First-principles data

We ran rVV10 on GdFe3(BO3)4 (gadolinium iron borate) (R32, No. 155) and found that its lattice parameter along the a axis is 9.665 Å and its c-axis length is 7.670 Å. When GdFe3(BO3)4 (R32) is measured, a = 9.52, c = 7.544 Å (297 K, diffraction).
When BaHgSe2 (Pmc21, No. 26) is calculated with HSE06, the lattice parameter along the a axis is 4.401 Å, the unit-cell edge length b is 15.061 Å and the c-axis length is 7.691 Å. When it is measured, a = 4.358, b = 14.881, c = 7.59 Å (153 K, diffraction, on the paper's own axes).
We ran r2SCAN+D3 on perovskite barium stannate and found that its lattice parameter along the a axis is 4.119 Å. In experiments on BaSnO3 (Pm-3m), a = 4.11 Å (cubic).
We ran SCAN on 3R-silver gallium oxide and found that its lattice parameter along the a axis is 2.985 Å and its c-axis length is 18.577 Å. In the lab, it shows a = 2.991, c = 18.555 Å (3-layer polytype, powder XRD).
When CaC2-type barium peroxide is calculated with revPBE+D3, the lattice parameter along the a axis is 3.820 Å and the c-axis length is 6.895 Å. In experiments on it, a = 3.78 Å (diffraction).
We ran vdW-DF2 on LiF (lithium fluoride) (Fm-3m, No. 225) and found that its lattice parameter along the a axis is 4.074 Å. As measured, LiF (Fm-3m) has a = 4.027 Å (NaCl structure, 299 K).
When CaC2-type lutetium dicarbide (I4/mmm, No. 139) is calculated with rev-vdW-DF2, the lattice parameter along the a axis is 3.546 Å and the c-axis length is 6.030 Å. Experimentally, it has a = 3.563, c = 5.964 Å (diffraction).
When Ag2NbP2S8 (Pnma, No. 62) is calculated with optB86b-vdW, the lattice parameter along the a axis is 12.160 Å, the unit-cell edge length b is 26.658 Å and the c-axis length is 6.750 Å. As measured, it has a = 12.219, b = 26.372, c = 6.752 Å (diffraction, on the paper's own axes).
We ran PBE0 on alpha-manganese molybdate and found that its lattice parameter along the a axis is 10.529 Å, its unit-cell edge length b is 9.561 Å, its c-axis length is 7.157 Å and its unit-cell angle β is 105.81 deg. In experiments on it, a = 10.469, b = 9.516, c = 7.143 Å (single crystal, single-crystal X-ray diffraction, on the paper's own axes).
When Ca3Cr2O12Si3 garnet is calculated with rev-vdW-DF2, the lattice parameter along the a axis is 12.029 Å. In experiments on it, a = 11.988 Å (garnet).
We ran vdW-DF3-opt2 on ZnB12O14(OH)10 (P21/c) and found that its lattice parameter along the a axis is 11.473 Å, its unit-cell edge length b is 8.562 Å, its c-axis length is 8.668 Å and its unit-cell angle β is 102.54 deg.
When In3Lu5 (P63/mcm, No. 193) is calculated with r2SCAN+rVV10, the lattice parameter along the a axis is 8.783 Å and the c-axis length is 6.328 Å.
When CdIn2S4 (Fd-3m) is calculated with r2SCAN0, the lattice parameter along the a axis is 10.858 Å. When it is measured, a = 10.797 Å (spinel).
When MgBr2 (magnesium bromide) (P-3m1, No. 164) is calculated with r2SCAN0, the lattice parameter along the a axis is 3.845 Å and the c-axis length is 6.522 Å. Experimentally, it has a = 3.815 Å (CdI2 type).
When kesterite-type copper zinc germanium sulfide is calculated with B3LYP, the lattice parameter along the a axis is 5.446 Å and the c-axis length is 10.713 Å. Experimentally, it has a = 5.342, c = 10.51 Å (X-ray diffraction).
When Li2GeO3 (Cmc21) is calculated with LAK, the lattice parameter along the a axis is 9.603 Å, the unit-cell edge length b is 5.478 Å and the c-axis length is 4.903 Å. In experiments on it, a = 9.634, b = 5.481, c = 4.843 Å (diffraction, on the paper's own axes).